At the a Pourbaix diagram (r2SCAN, with tabulated energies of ions and oxides) level, Nd3ON2 in Immm (pH: 7) shows a driving force to decompose in water at pH 7 and 0 V of 1.69 eV per atom, a share of its atoms other than O and H that dissolve or leave as gas at pH 7 and 0 V of 100 % and a volume of the solids with oxygen that it turns into at pH 7 and 0 V, over its own of 0.0.

At the a Pourbaix diagram (r2SCAN+rVV10, with tabulated energies of ions and oxides) level, K2In2BiSb in P4/nmm (pH: 7) shows a driving force to decompose in water at pH 7 and 0 V of 0.81 eV per atom, a share of its atoms other than O and H that dissolve or leave as gas at pH 7 and 0 V of 33 % and a volume of the solids with oxygen that it turns into at pH 7 and 0 V, over its own of 0.6.